Simulation summary

* YSc2InN4 (Pmmm): vdW-DF (remark: doubtful: it includes the strain energy of another functional's geometry) formation energy -1.47 eV per atom
* ordered In₀.₃₇₅Ga₀.₃₇₅Al₀.₂₅As (P3m1), -1.2% (0001) biaxial strain: PBE strain normal to the (0001) plane 0.538 %
* Ag₂CuSn (Pmm2), +1% (001) biaxial strain: LDA energy relative to the unstrained cell 1.650 meV/atom, mean in-plane stress, positive in tension 1.659 GPa
* MgZnPI, sheet, +2% uniaxial strain in its plane, at right angles to a shortest lattice vector: LDA (remark: without LO-TO splitting) highest zone-center phonon frequency 436 cm⁻¹
* B1 RbF: GW (G₀W₀@PBE) calculated band gap 8.95 eV [experiment: band gap = 10.3 eV (rock salt, mostly low-temperature values)]
* RuCoNiSi₆ (I4mm): MS2 density of states within about 0.2 eV of the Fermi level 0.380 states/eV per atom
* WPBr (P-6m2), on the lattice of WPI: r2SCAN density of states within about 0.2 eV of the Fermi level 0.983 states/eV per atom
* NbC (Fm3̄m), keeping the HfC lattice: PBEsol density of states within about 0.2 eV of the Fermi level 0.411 states/eV per atom, mean Fermi velocity 7.445 10⁵ m/s
* NiAl₂ (P3̄m1), ε = -2.4% along [0001], all other strain components zero: r2SCAN density of states within about 0.2 eV of the Fermi level 0.375 states/eV per atom
* cuprite (Cu₂O), at 2 gigapascals: SevenNet-l3i5 (machine-learned potential) volume 12.8 Å³ per atom [experiment: Cu2O (Pn-3m) at ambient pressure: volume = 12.97 Å³/atom (diffraction)]
* K2TaNbO6 (P4/mmm), at 2 GPa: PBEsol lowest optical phonon at the zone centre (negative if imaginary) -149.0 cm⁻¹, mean electronic relative permittivity 5.960
* Li2TaNbO6 (Amm2), +3% biaxial strain in the (100) plane: PET-OMAD-S (machine-learned potential) volume 14.5 Å³ per atom